Simulation summary

Compound; Symmetry; Case; experiment; Method; Calculated electronic band gap [eV]
Y5HfN6; C2/m; at 15 GPa; -; r²SCAN; 0.00
hexagonal ordered Mg0.875Zn0.125; P-6m2; +0.5% [1-100] uniaxial strain; -; BEEF-vdW; 0.00
tetragonal LiGaS2 (lithium thiogallate); I-42d; -; LiGaS2 (Pna21): optical gap 4.02 eV (at 80 K, from a Tauc plot of absorption, on a single crystal); vdW-DF3-opt2; 2.85
SnSeO5; C2/c; -; -; BEEF-vdW; 1.97